Calculated properties

alpha-MnTe in P63/mmc, +0.8% biaxial strain in the (0001) plane by PBE (remark: doubtful) => density of electronic states g(E) within roughly 0.2 eV on either side of the Fermi level 0.135 states/eV per atom
niobium diboride in P6/mmm, under an applied pressure of 16 GPa by PET-OMat-S (machine-learned potential) => volume per atom 8.9 Å³ per atom
Ca3ZrCAs2 in P-6m2 by PBE (remark: doubtful) => density of electronic states g(E) within roughly 0.2 eV on either side of the Fermi level 0.407 states/eV per atom
ordered Sn0.1Si0.4Ge0.5 in R3m, -2.25% biaxial strain parallel to (0001), zero out-of-plane strain by PBE => calculated energy gap 0.00 eV
ilmenite NaBiO3 in R-3 by PBEsol => mass per unit volume 6.396 g cm⁻³, avg. NN distance rNN 2.159 Å, unit-cell edge length a 5.613 Å, lattice parameter c 15.99 Å, mean distance d_avg of the 6 nearest atoms from the Bi site 2.135 Å; vs measured: density = 6.5 g/cm³ (given as relative density), a = 5.56, c = 16.02 Å (diffraction)
CdCl2-type nickel chloride in R-3m, +2% biaxial strain parallel to (0001), zero out-of-plane strain by LDA => lowest zone-center optical phonon frequency (negative if imaginary) 181.7 1/cm
2H-WSe2 in P63/mmc, +0.5% biaxial strain in the (0001) plane by r2SCAN => calculated smallest valence-to-conduction band gap at the same k-point 1.623 eV; vs measured: unstrained WSe2 (2H, P63/mmc): smallest direct gap = 1.78 eV (single crystal, 117 K, A exciton series limit, n = 2 to 5, thickness above 200 nm, exciton absorption series)
PtHgO2 in P21/c, uniaxial [010] strain of +2% by PBEsol => volume per atom 14.9 Å³ per atom